Cr$_{5}$RbS$_{8}$ [C2/m] by GGA-PBEsol => maximum local spin moment 2.638 μB
SnFeBiSrO$_{6}$ [R3], in the unit cell of SrBiFeTiO$_{6}$ by LDA+U => maximum local spin moment 4.083 μB
Ba2UCrO6 [P4/mmm], P4/mmm order with 33% unlike pairs by HSE => maximum local spin moment 2.826 μB
MnSO4 [Cmcm], -3.6% biaxial strain in the (001) plane, other dimensions held by GGA-PBEsol => maximum local spin moment 4.077 μB, strain-induced change in total energy 18.67 meV per atom, mean biaxial stress (tension positive) -7.446 GPa [experiment: unstrained MnSO4 (Cmcm): ordered moment = 4.8 μB (for Mn, 4.2 K, neutron powder diffraction)]
Mn$_{2}$Li$_{14}$O$_{9}$ [P-3], +3% equibiaxial strain in (0001), other strain components zero by r²SCAN => maximum local spin moment 4.021 μB, strain-induced change in total energy 9.200 meV per atom, mean biaxial stress (tension positive) 4.919 GPa
antifluorite ReK$_{2}$Cl$_{6}$ [Fm-3m] by WC (remark: not the ground state) => maximum local spin moment 1.973 μB, median of the energy distribution of optical transitions 7.978 eV [experiment: ordered moment = 2.6 μB (for Re, 4.2 K)]
CuEuSF [P4/nmm], uniaxial [001] strain of -1% by HSE => maximum local spin moment 6.706 μB
CsRbMnF5 [Pmmm] by r²SCAN => maximum local spin moment 3.729 μB
RhNiAgCl$_{6}$ [P-31m] by OFR2 => maximum local spin moment 1.481 μB
MnK$_{2}$Cl$_{4}$Br$_{2}$ [I4/mmm] by GGA-PBEsol => maximum local spin moment 2.877 μB, magnetocrystalline anisotropy energy E$_{MCA}$ (positive favors an easy axis) -0.043 meV per atom, magnetocrystalline anisotropy energy per unit volume (positive values favor an easy axis) -0.265 MJ/m³, atomic orbital magnetic moment (most magnetic element) -0.005 μB
MoV$_{2}$Se$_{4}$Te$_{2}$ [P3m1] by HSE => maximum local spin moment 1.305 μB
Ag2Cu2O3 [I41/amd], at 6 GPa by HSE (remark: doubtful) => maximum local spin moment 0.689 μB
MnK$_{2}$GeF$_{6}$ [R-3], parallel spins by DFT-LDA => maximum local spin moment 4.086 μB
C$_{10}$H$_{2}$CuF$_{12}$O$_{4}$ [P-1], pressurized to 4 GPa by r2SCAN+D3(BJ) => maximum local spin moment 0.660 μB
RePbF$_{6}$ [R-3m] by PBEsol+SOC => maximum local spin moment 2.342 μB, maximum on-site orbital magnetic moment (absolute value) 0.125 μB
perovskite VScO$_{3}$, +1% uniaxial deformation along [010], cell otherwise fixed by GGA-PBEsol => maximum local spin moment 1.513 μB, strain-induced change in total energy 0.818 meV per atom, uniaxial tensile stress (negative in compression) 2.574 GPa
CuIrBa$_{2}$O$_{6}$ [I4/m] by HSE03 (remark: doubtful) => maximum local spin moment 1.526 μB
MnBa$_{2}$S$_{3}$ [Pnma] by HISS (remark: not the ground state) => maximum local spin moment 4.287 μB [experiment: ordered moment = 3.38 μB (orthorhombic Pnma, single crystal, for Mn, 4 K, single-crystal neutron diffraction)]
TiIn$_{2}$RbCl$_{6}$ [R3] by HSE12s => maximum local spin moment 0.967 μB
CuGd$_{2}$O$_{4}$ [I4/mmm], uniaxial [100] strain of -1.6% by HSE => maximum local spin moment 6.841 μB
CuCl$_{2}$, atomically thin sheet, uniaxial strain ε$_{yy}$ = -1.2%, y in-plane and ⊥ shortest lattice vector by r2SCAN+D4 => maximum local spin moment 0.552 μB
FeBi$_{2}$TiO$_{6}$ [R-3] by LDA+U => maximum local spin moment 3.587 μB
Li2NiO2 [P-3m1], spins up-up-down by GGA-PBEsol => maximum local spin moment 1.504 μB, ΔE with respect to the FM-start solution 30.83 meV per Ni atom
V$_{2}$CrCN$_{2}$ [I4/mmm] by HSE (remark: not the ground state; doubtful) => maximum local spin moment 2.558 μB
Mo4ReS9Te [Cm], -0.8% biaxial strain in the (001) plane by HSE03 => maximum local spin moment 0.569 μB
CrSc$_{3}$N$_{4}$ [P2/c] by GGA-PBEsol => maximum local spin moment 2.317 μB
V2ReS3Se3 [Cm] by r2SCAN+D3(BJ) => maximum local spin moment 0.713 μB, average DOS within approximately ±0.2 eV of the Fermi level 0.112 states/eV per atom, spin polarization ratio near the Fermi energy -75.47 %
CrAsSe [Pca2$_{1}$], parallel spins by PBEsol+SOC => maximum local spin moment 2.888 μB, maximum on-site orbital magnetic moment (absolute value) 0.011 μB
Ni$_{2}$MgO$_{5}$ [Cmcm], FM by HSE => maximum local spin moment 1.407 μB
RuAgKCl$_{6}$ [P312] by r2SCAN+rVV10 (remark: doubtful: the run may have ended in a false, metastable or unconverged electronic or spin state) => maximum local spin moment 1.324 μB
VBr$_{2}$I [Ama2], ↑↓↑↓ spin order by rev-vdW-DF2 => maximum local spin moment 1.701 μB, energy with respect to the calculation started from parallel spins 98.87 meV per V atom, average DOS within approximately ±0.4 eV of the Fermi level 0.910 states/eV per atom
Co$_{4}$SrBaO$_{8}$ [P-3], uniaxial [0001] strain of +3% by BLYP => maximum local spin moment 2.131 μB